Simulation summary

Calculations on orthorhombic V₂HfTa₂C₅ (space group Immm) with r2SCAN yield an a of 3.105 Å, a unit-cell parameter b of 4.410 Å, a c of 15.44 Å, a crystal density of 11.03 g/cm3, an average nearest-neighbor distance ⟨d_NN⟩ of 2.145 Å and a shortest center-to-vertex distance in the Ta coordination polyhedron of 2.167 Å. With PBEsol, we obtain for cubic LiCaBr₃ (space group Pm3̄m) an electron effective mass m* of 0.45 m_0. Calculations on trigonal Sn₆C₅Ge (space group P3m1) with PBE+D3 yield a V/N of 18.3 Å^3/atom. With r2SCAN, we obtain for a two-dimensional crystal of SnO (uniaxial strain ε_xx = +0.5%, x ∥ shortest lattice vector) an average nearest-neighbor distance ⟨d_NN⟩ of 2.223 Å, a z_max − z_min of the atomic positions of 2.354 Å, a shortest center-to-vertex distance in the Sn coordination polyhedron of 2.223 Å, a first-shell Sn bond distance (max.) of 2.228 Å and an in-plane strain perpendicular to the loading direction of -0.453 %. Calculations on trigonal FeBr₂ (space group P3̄m1) (at the lattice parameters of FeCl₂) with LDA yield a magnetic moment per atom of 1.33 μB per atom. Calculations on monoclinic Li₂FeCoO₄ (space group P2/m) with PBEsol yield an E_f of -1.53 eV per atom. With MACE-MPA-0 (machine-learned potential), we obtain for orthorhombic Ni₃Cu₃Sn₂ (space group Amm2) ((001)-plane biaxial strain: +3.6%) a V/N of 14.1 Å^3/atom. With revPBE, we obtain for hexagonal Ag₉InBi₂ (space group P6̄m2) a DOS within ~0.4 eV of E_F of 0.323 states/eV per atom. Calculations on monoclinic Ag₅NiSn₂ (space group Pm) with PBEsol yield an E_f of -0.01 eV per atom. With PET-OMat-S (machine-learned potential), we obtain for rhombohedral Fe₂Co₄PbSi (space group R3̄m) ((0001)-plane biaxial strain: +0.5%) a strain energy per atom of 0.506 meV/atom and a mean in-plane stress σ_∥ (positive = tensile) of 1.280 GPa. Calculations on AuNiSn2 (space group P-6m2) with LDA (remark: doubtful: it includes the strain energy of another functional's geometry) yield an E_f of -0.23 eV per atom. Calculations on tetragonal TiNbO₄ (space group I4₁/a) with r2SCAN yield a V/N of 10.2 Å^3/atom. Calculations on trigonal HfVAlC (space group P3m1) (P3m1 ordering, 50% unlike pairs) with vdW-DF-cx (remark: doubtful: it includes the strain energy of another functional's geometry) yield an E_f of -0.58 eV per atom. Calculations on tetragonal SrMnSb₂ (space group I4̄m2) (external pressure of 8 GPa) with rev-vdW-DF2+U yield a magnetic moment per atom of 0.00 μB per atom. With PBE, we obtain for orthorhombic WMo (space group Cmmm) (-0.8% strain applied along the [001] axis) an a of 3.179 Å, a unit-cell parameter b of 4.503 Å, a c of 4.446 Å, a crystal density of 14.60 g/cm3, an average nearest-neighbor distance ⟨d_NN⟩ of 2.733 Å and a shortest center-to-vertex distance in the Mo coordination polyhedron of 2.733 Å. Measurements on unstrained MgRuSn4 (I4/mcm) find a volume of 21.21 Å³/atom (diffraction). With PBE, we obtain for tetragonal MgRuSn₄ (space group I4/mcm) ((001)-plane biaxial strain: -2.4%) a V/N of 21.5 Å^3/atom. With PBE, we obtain for rhombohedral MgLu₄Pd₂Zn (space group R3̄m) ((0001)-plane biaxial strain: +1.2%) a DOS within ~0.2 eV of E_F of 0.545 states/eV per atom, a strain energy per atom of 2.423 meV/atom and a mean in-plane stress σ_∥ (positive = tensile) of 1.491 GPa. With SCAN, we obtain for rhombohedral MgAl₂SnO₆ (space group R32) (external pressure of 12 GPa) a V/N of 8.9 Å^3/atom. Calculations on tetragonal ScAlN₂ (space group P4/mmm) (+1.5% shear deformation between [100] and [001]) with GW (G₀W₀@PBE) yield a theoretical minimum direct energy gap of 1.774 eV. Calculations on tetragonal FeCo₃PtNi₃ (space group P4̄m2) with WC yield a magnetic moment per atom of 1.23 μB per atom. Calculations on rhombohedral AlBN₂ (space group R3m) (+2% equibiaxial strain in (0001), other strain components zero) with PBEsol (remark: without LO-TO splitting) yield an ω_max(Γ) of 1006 cm-1. Calculations on TlYS2 (space group R-3m) with GLLB-SC yield a theoretical band gap E_g of 2.82 eV. Calculations on hexagonal MoW₆Co (space group P6̄m2) with PBE yield a DOS within ~0.2 eV of E_F of 1.212 states/eV per atom, a degree of spin polarisation around E_F of -20.28 % and a maximum site-projected spin moment of 0.858 Bohr magnetons. Calculations on tetragonal Sr₂CdAlBi₄ (space group I4̄m2) with LAK yield a DOS within ~0.2 eV of E_F of 0.237 states/eV per atom. With revTPSS, we obtain for tetragonal Mn₅Co₄Pt (space group P4/mmm) (remark: doubtful: it includes the strain energy of another functional's geometry) an E_f of -0.12 eV per atom. Calculations on tetragonal CsRbClI (space group P4mm) with PBE0@PBE yield a theoretical minimum direct energy gap of 5.920 eV. Calculations on monoclinic NiCoB₂ (space group P2₁/m) with SCAN yield a DOS within ~0.2 eV of E_F of 0.463 states/eV per atom. With r2SCAN, we obtain for Ta2Nb3As5 (space group C2/m) (at 9 GPa) an a of 12.46 Å, a unit-cell parameter b of 3.378 Å, a c of 9.078 Å, a crystal density of 9.573 g/cm3, an average nearest-neighbor distance ⟨d_NN⟩ of 2.540 Å and a shortest center-to-vertex distance in the Ta coordination polyhedron of 2.479 Å. Measurements on unstrained PbTiO3 (tetragonal perovskite, P4mm) find a bulk modulus of 82.4 GPa (powder, 298 K, Birch-Murnaghan fit, K0' fixed at 4, diamond-anvil X-ray diffraction). With PBEsol, we obtain for cubic PbTiO₃ (space group Pm3̄m) (at the lattice parameters of PbHfO₃) a bulk modulus B of 100 GPa. With PBEsol, we obtain for Nb4C3Si (space group P63/mmc) an a of 3.156 Å, a c of 22.87 Å, a crystal density of 7.336 g/cm3 and an average nearest-neighbor distance ⟨d_NN⟩ of 2.255 Å. With LDA, we obtain for rocksalt InN ((001)-plane biaxial strain: -0.75%) a strain energy per atom of 1.541 meV/atom and a mean in-plane stress σ_∥ (positive = tensile) of -2.506 GPa. With r²SCAN+rVV10, we obtain for monoclinic HfPtS₂Te₂ (space group Pm) ((001)-plane biaxial strain: -1%) a DOS within ~0.2 eV of E_F of 0.162 states/eV per atom.